DFT results

## BaPb2Te3 (space group P-3m1)
DFT (r2SCAN) results
volume: 37.9 A^3/atom

## CuAu-ordered InGaP2 (space group P-4m2), -2.4% biaxial strain in the (001) plane
DFT-PBEsol results
electron effective mass: 0.09 m_0
lab value: InGaP2 (alloy, F-43m): electron mass = 0.092 m_e (film, optically detected cyclotron resonance)

## rhombohedral O12 Pb2 W2 Y2 Zn1 (space group R3̄), biaxially strained by +1% in the (0001) plane, cell otherwise fixed
SevenNet-l3i5 (machine-learned potential) results
strain-induced change in total energy: 2.431 meV/atom
direction-averaged in-plane stress σip (positive for tension): 2.835 GPa

## triclinic C₅H₁₆N₂O₁₀P₂ (space group P1̄), at a pressure of 1 GPa
rVV10 results
maximum distance from O to its first-shell neighbors: 1.693 Å
volume strain εV: -3.206 %

## K4CdCl6 (space group R-3c), -3% biaxial strain in the (0001) plane
MACE-MPA-0 (machine-learned potential) results
volume: 29.2 A^3/atom
lab value: unstrained K4CdCl6 (R-3c): volume = 28.19 Å³/atom (diffraction)

## V5S4Se6 (space group P3m1), -2.4% uniaxial strain along [1-100]
r2SCAN+D3(BJ) results
volume: 18.3 A^3/atom

## monoclinic O6 Sn1 Sr2 Zr1 (space group P2₁/c)
SevenNet-0 (machine-learned potential) results
bulk elastic modulus: 145 GPa

## rhombohedral C1 O1 S1 (space group R3m)
HSE06+D3 results
volume: 22.9 A^3/atom

## trigonal Ni2 Pt1 Ru6 (space group P3̄m1)
HISS results
calculated E_gap: 0.00 eV

## rhombohedral Li1 Sb1 Se2 (space group R3̄m)
PET-OMat-S (machine-learned potential) results
volume: 23.5 A^3/atom

## CrIr (space group P4/mmm), on the lattice of VIr
DFT-PBEsol results
aggregate shear-wave velocity VS: 3.365 km s⁻¹
elastic-constant Debye temperature TD: 466.1 K

## cubic Ba1 S1 (space group Pm3̄m), at a pressure of 3 GPa
GLLB-SC results
remark: doubtful
reciprocal of the direction-averaged inverse hole effective mass: 0.541 m_0

## V2FeCu5 (space group P-4m2)
MACE-MPA-0 (machine-learned potential) results
volume: 12.2 A^3/atom

## tetragonal O4 Pb2 Tc1 (space group I4/mmm)
DFT (r2SCAN) results
remark: doubtful: two programs disagree under PBEsol
c: 13.24 Å

## cubic Cs2 H6 Pd1 (space group Fm3̄m), fixed Rb₂PdH₆ cell
SOGGA results
bulk elastic modulus: 25 GPa

## trigonal B4 Cr1 Ta1 Ti4 (space group P3m1)
GAM results
N(E) within ~0.2 eV of EF: 0.749 states/eV per atom
spin polarization P close to the Fermi level: -0.64 %
largest on-site spin moment: 1.943 μ_B

## hexagonal Rb1 S2 Yb1 (space group P6₃/mmc)
DFT (r2SCAN) results
bulk elastic modulus: 49 GPa

## tetragonal Au3 Er1 Li2 (space group P4/mmm)
SevenNet-l3i5 (machine-learned potential) results
remark: not the ground state
ΔEf: -0.65 eV per atom

## orthorhombic Cu1 La2 Mn1 Si4 (space group Amm2)
DFT (r2SCAN) results
net magnetization: 0.42 μB/atom

## Hf2Ni12Si7 (space group P-3)
MACE-MPA-0 (machine-learned potential) results
bulk elastic modulus: 162 GPa

## monoclinic Al1 As1 In2 P2 (space group Cm)
DFT (r2SCAN) results
volume: 24.6 A^3/atom

## Cd3HgS2Te2 (space group Pmm2)
DFT (r2SCAN) results
wavenumber of the lowest-lying optical phonon at the Brillouin zone centre (negative if imaginary): 15.86 1/cm

## trigonal ordered In₀.₅Al₀.₅Sb (space group P3m1)
GW (G0W0 from HSE06) results
calculated smallest valence-to-conduction band gap at the same k-point: 1.352 eV

## rhombohedral Ga1 In6 P7 (space group R3)
r2SCAN+rVV10 results
volume: 24.6 A^3/atom

## rhombohedral Ni2 Rh1 Sc4 Zn1 (space group R3̄m)
r2SCAN+rVV10 results
N(E) within ~0.2 eV of EF: 0.592 states/eV per atom

## orthorhombic Cu2 Fe1 (space group Fmmm)
DFT-PBEsol results
remark: not the ground state
N(E) within ~0.4 eV of EF: 1.273 states/eV per atom
largest on-site spin moment: 2.050 μ_B

## Ag4In4Se5S3 (space group P1), +2% biaxial strain in the (001) plane
PET-OMat-S (machine-learned potential) results
strain-induced change in total energy: 4.487 meV/atom
direction-averaged in-plane stress σip (positive for tension): 1.319 GPa

## L12 Fe₃Ge
PBEsol+SOC results
calculated E_gap: 0.00 eV

## rhombohedral Ba2 Br2 S1 (space group R3̄m)
BEEF-vdW results
remark: without LO-TO splitting
highest-frequency Γ mode without LO–TO splitting: 193 1/cm

## tetragonal Al1 Co1 Ru1 V1 (space group P4mm), fixed VRuCoGa cell
PET-OMat-S (machine-learned potential) results
shear modulus (VRH average): 94.40 GPa
modulus of elasticity (Hill average): 242.9 GPa
elastic modulus C11: 291.5 GPa
elastic modulus C12: 135.3 GPa
elastic modulus C13: 136.9 GPa
elastic modulus C33: 305.9 GPa

## triclinic Ga3 La4 O12 Sc1 (space group P1̄)
hybrid DFT (HSE06) results
ΔEf: -3.02 eV per atom

## monoclinic Cr1 Hf1 N3 Nb1 (space group C2/m)
MS-PBEl results
remark: not the ground state
calculated E_gap: 0.00 eV